orthorhombic NbTaTi2Si2Ge2 in Pmm2, -1% equibiaxial strain in (010) by GGA-PBE => computed bandgap 0.00 eV
tetragonal PbSiC2 in P-4m2, same cell size and shape as SnSiC2 by GW (G0W0 from LDA) => computed bandgap 1.74 eV
rutile GeO2 by HSE06@PBE => computed bandgap 2.95 eV; vs measured: band gap = 4.68 eV (rutile, 10 K, optical absorption)
rhombohedral PtMgSr3O6 in R-3c, ε_[1-100] = -1.6%, uniaxial by HSE06@PBE => computed bandgap 4.59 eV
monoclinic BiAs6 in C2/m by LDA => computed bandgap 0.00 eV
palmierite-type Sr3P2O8, +1.6% equibiaxial strain in (0001) by LDA => computed bandgap 5.57 eV
trigonal MoWSe2Te2 in P3m1 by PBE+D3(BJ) => computed bandgap 0.42 eV
Ge5Si in Imm2, -3% uniaxial strain along [100] by GGA-PBEsol => computed bandgap 0.00 eV
orthorhombic GeZrO3 in Amm2 by HSE06@PBE => computed bandgap 3.52 eV
LiNO2 in Imm2 by PBE0 => computed bandgap 4.72 eV
La2SSe2 in P-6m2, -1% biaxial strain in the (10-10) plane by HSE06@PBE => computed bandgap 2.20 eV
trigonal ordered Ge0.5Si0.5O2 in P-3m1 by WC => computed bandgap 3.95 eV